Calculated properties

- rhombohedral ordered AlP0.5As0.5 in R3m, ε = +3% along [0001], all other strain components zero: HSE06@PBE computed smallest direct gap 2.658 eV
- Ruddlesden-Popper Sr2TiO4, +2% biaxial (110) strain at constant perpendicular cell length: PW91 (remark: doubtful) mean electron mass 0.63 m_e
- ZnS in P63mc, -2% biaxial strain in the (0001) plane: DFT (PBEsol) computed smallest direct gap 2.114 eV; vs experimental value: unstrained ZnS (cubic, F-43m): band gap = 3.67 eV (298 K)
- Li3Cu5O4 in C2: PBEsol+U+D3(BJ) mean electron mass 1.77 m_e
- CsRb in P4/mmm: DFT (r2SCAN) density of states within about 0.2 eV of the Fermi level 0.885 states/eV per atom, mean Fermi velocity 5.012 10⁵ m/s
- alpha-CsSnI3 in Pm-3m: DFT (PBE) volume 50.1 Å³/atom; vs experimental value: CsSnI3 (Pnma): volume = 43.59 Å³/atom (300 K, diffraction)
- orthorhombic SrF2 in Pnma, applied [001]–[010] shear of +3.6%: PET-OMat-S (machine-learned potential) energy relative to the unstrained cell 0.340 meV/atom, shear stress 0.209 GPa
- Cu2O in Pn-3m, +2.4% biaxial strain in the (110) plane, other dimensions held: PET-MAD-S 1.6 (machine-learned potential) energy relative to the unstrained cell 11.39 meV/atom, mean in-plane stress, positive in tension 5.683 GPa
- BiSbSe2Te, atomically thin sheet: SCAN electron affinity 4.83 eV
- rhombohedral HgMnSSe in R3m: PET-OMat-S (machine-learned potential) energy of formation -0.41 eV/atom
- Ni4GeSi in P-6m2, at 6 GPa: DFT (PBE) density of states within about 0.2 eV of the Fermi level 0.583 states/eV per atom
- orthorhombic AgGaAsCl in I2_12_12_1: DFT (PBE) elastic Debye temperature 188.6 K
- cubic SnS2 in Fd-3m, biaxially strained by -0.5% in the (001) plane: DFT (PBE) volume 24.3 Å³/atom
- orthorhombic ZrTe5 in Cmcm: PBE+D3(BJ) volume 32.2 Å³/atom
- rock-salt SiC, biaxially strained by +3% in the (001) plane: PET-OMat-S (machine-learned potential) (remark: without LO-TO splitting) top optical phonon 542 cm-1; vs experimental value: unstrained SiC (3-layer polytype, F-43m): highest zone-centre phonon = 795 cm⁻¹ (Raman)
- hexagonal Cr3C2N in P-62m, biaxially strained by +1.6% in the (0001) plane: DFT (PBE) (remark: doubtful) volume 8.4 Å³/atom
- tetragonal ordered Ge0.5Si2.5N4 in I-4: GFN1-xTB (tight binding) computed band gap 3.73 eV
- chalcopyrite ZnGeAs2 in I-42d, biaxially strained by -1% in the (110) plane: DFT (PBEsol) volume 22.1 Å³/atom; vs experimental value: unstrained ZnGeAs2 (I-42d): volume = 22.40 Å³/atom (diffraction)
- monoclinic Pt5CoSi2Ge in Pm: DFT (PBEsol) volume 14.1 Å³/atom
- hexagonal Y3NTe3 in P-62m: DFT (PBEsol) energy of formation -1.43 eV/atom
- In3AlP2As2 in R3m: DFT (PBE) mean electron mass 0.03 m_e
- CaSn in Cmcm, +2% uniaxial strain along [001]: DFT (PBE) (remark: doubtful) mean Fermi velocity 3.930 10⁵ m/s
- trigonal NbTa5C6 in P-3m1: DFT (PBE) volume 11.2 Å³/atom
- SnSSe in P-3m1: r2SCAN+D3(BJ) (remark: doubtful) volume 24.6 Å³/atom